Q: What does DFT-PBEsol give for monoclinic Ta$_{3}$NbO$_{10}$ (space group Pm) (+1% (001) biaxial strain)?
A: The lattice constant a is 3.918 Å, the lattice constant b is 3.878 Å, the lattice constant c is 12.87 Å, the density is 6.757 g/cm³, the mean distance to the nearest neighbour is 1.897 Å and the shortest distance from Ta to its first shell of neighbours is 1.859 Å.

Task: estimate the DFT (LDA) result for a sheet of Sn$_{2}$S$_{3}$Se (remark: doubtful).
Answer: electron affinity 5.45 eV

Q: What does DFT-PBE give for NbP (space group P63/mmc) (started as NiAs type)?
A: The volume is 15.9 Å³ per atom.

Task: estimate the DFT-PBE result for Ga2AlAs3 (space group Imm2) (remark: doubtful).
Answer: mean electronic relative permittivity 13.33 and long-wavelength refractive index (mean over directions) 3.651

Task: estimate the DFT-PBEsol result for TiMoCo4 (space group R-3m).
Answer: net moment 0.23 μB per atom

Task: estimate the DFT-PBEsol result for a sheet of TiPbSe2Te2 (on the lattice of TiSnSe2Te2) (remark: doubtful).
Answer: work function 4.99 eV

Task: estimate the PET-OMat-S (machine-learned potential) result for monoclinic TiPt$_{2}$NiSi$_{4}$ (space group Pm) (uniaxial [010] strain of +2%).
Answer: volume 14.8 Å³ per atom

Q: What does PET-OMat-S (machine-learned potential) give for tetragonal Fe$_{6}$GeSi (space group P4/mmm)?
A: The volume is 11.7 Å³ per atom.

Task: estimate the PET-MAD-S 1.6 (machine-learned potential) result for hexagonal TiSiC$_{2}$ (space group P6$_{3}$mc).
Answer: energy of formation -0.26 eV per atom

Task: estimate the GLLB-SC result for Ga3P2As (space group P3m1) (+1.6% biaxial strain in the (0001) plane).
Answer: hole mass (harmonic mean over directions) 0.190 m_e

Q: What does DFT-PBE give for orthorhombic TiSi (space group Cmmm) (+2% (100) biaxial strain)?
A: The density of states within about 0.2 eV of the Fermi level is 0.612 states/eV per atom and the mean in-plane stress, positive in tension is 3.538 GPa.

Q: What does DFT-PBE give for tetragonal BaLaScO$_{4}$ (space group I4mm)?
A: The mean electron mass is 0.66 electron masses.

Task: estimate the DFT (LDA) result for tetragonal In$_{3}$AlP$_{4}$ (space group I$\bar{4}$2m) (lattice parameters set to In$_{3}$AlSe$_{4}$ values).
Answer: density of states within about 0.2 eV of the Fermi level 0.871 states/eV per atom

Task: estimate the PBE+D3(BJ) result for rhombohedral MoTeSe (space group R3m) (+1% (0001) biaxial strain).
Answer: energy relative to the unstrained cell 2.218 meV/atom and mean in-plane stress, positive in tension 1.765 GPa

Task: estimate the MACE-MPA-0 (machine-learned potential) result for KBiZrTiO6 (space group Cm).
Answer: energy of formation -2.61 eV per atom

Q: What does DFT (LDA) give for trigonal ScGe$_{2}$SbTe$_{5}$ (space group P3m1) (uniaxial [11$\bar{2}$0] strain of +3.6%)?
A: The calculated band gap is 0.32 eV.

Task: estimate the DFT (LDA) result for monoclinic Ni$_{3}$Sn$_{2}$Sb$_{2}$ (space group Cm) (+1% (001) biaxial strain).
Answer: longest distance from Sn to its first shell of neighbours 2.956 Å and strain normal to the (001) plane -0.964 %

Q: What does PBE+D3(BJ) give for Se (space group P3121) (+2% biaxial strain in the (0001) plane) (remark: without LO-TO splitting)?
A: The top optical phonon is 207 cm⁻¹.
As measured, unstrained Se (trigonal selenium, P3121) has a highest zone-centre phonon of 237 cm⁻¹ (single crystal, A1, Raman).

Task: estimate the DFT-PBEsol result for monoclinic Pt$_{4}$SiGe$_{3}$ (space group Pm).
Answer: energy of formation -0.56 eV per atom

Task: estimate the GFN1-xTB (tight binding) result for InN (-1.5% (0001) biaxial strain).
Answer: volume 17.1 Å³ per atom
In experiments on unstrained InN (P63mc), the volume is 15.39 Å³/atom (diffraction).

Task: estimate the PBE+D3 result for trigonal Ga$_{3}$Al$_{3}$PAs$_{5}$ (space group P3m1).
Answer: calculated band gap 1.19 eV

Q: What does DFT-PBEsol give for tetragonal BaSnHf$_{2}$O$_{6}$ (space group P4/mmm)?
A: The lowest optical phonon at the zone centre (negative if imaginary) is -130.6 cm⁻¹.

Task: estimate the DFT-PBEsol result for a sheet of SnSe.
Answer: calculated band gap 0.94 eV

Q: What does PET-OMat-S (machine-learned potential) give for rhombohedral Co$_{3}$Cu$_{4}$ (space group R$\bar{3}$m)?
A: The energy of formation is 0.12 eV per atom.